When simple cubic Sn is calculated with SevenNet-0 (machine-learned potential), the volume is 29.5 Å³/atom. In experiments on Sn (I41/amd), the volume is 27.06 Å³/atom (298 K, diffraction).
We ran HSE on Ge2 W1 [No. 139] and found that its volume is 14.9 Å³/atom.
We ran r²SCAN on Mg2 Pb2 Se5 Sn1 [No. 139] (under 4 GPa pressure) and found that its volume is 24.2 Å³/atom.
We ran r2SCAN+D3(BJ) on B4 C1 Cl6 O1 [No. 160] and found that its volume is 21.1 Å³/atom. Experiment gives B4 C1 Cl6 O1 (R3m) a volume of 22.69 Å³/atom (292 K, diffraction).
When S3 Te1 Ti5 [No. 8] is calculated with PET-MAD-S 1.6 (machine-learned potential), the volume is 17.4 Å³/atom.
When As2 Mo1 Ti1 [No. 26] (uniaxially strained by +1% along [001]) is calculated with SOGGA, the volume is 16.1 Å³/atom.
When C5 Hf1 Mo2 Si2 [No. 156] is calculated with OFR2, the volume is 12.4 Å³/atom.
When Ag3 As1 K3 Sb1 [No. 160] (under 4.5 GPa pressure) is calculated with PET-OMat-S (machine-learned potential), the volume is 26.2 Å³/atom.
When Ga1 In1 S2 Se1 [No. 36] is calculated with rev-vdW-DF2, the volume is 23.6 Å³/atom.
When Fe3 Ge2 Tl1 [No. 191] is calculated with GGA-PBEsol (remark: not the ground state), the volume is 15.0 Å³/atom.
We ran TM on Ca1 Cu2 Ga1 [No. 166] and found that its volume is 18.5 Å³/atom.
We ran r2SCAN+rVV10 on As1 B1 Ga4 N4 [No. 160] (under 4 GPa pressure) and found that its volume is 12.0 Å³/atom.
We ran r²SCAN on Cs1 Hg1 Se3 Y1 [No. 63] (uniaxially strained by +0.75% along [010]) and found that its volume is 32.2 Å³/atom. As measured, unstrained Cs1 Hg1 Se3 Y1 (Cmcm) has a volume of 30.65 Å³/atom (153 K, diffraction).
We ran GGA-PBEsol on MnGa4 [Im-3m] (remark: not the ground state) and found that its volume is 16.8 Å³/atom.
When Hf3 O8 Ti1 [No. 47] (under 1.5 GPa pressure) is calculated with PET-OMAD-S (machine-learned potential), the volume is 10.2 Å³/atom.
We ran MACE-MPA-0 (machine-learned potential) on Ge2 Si1 [No. 140] and found that its volume is 18.3 Å³/atom.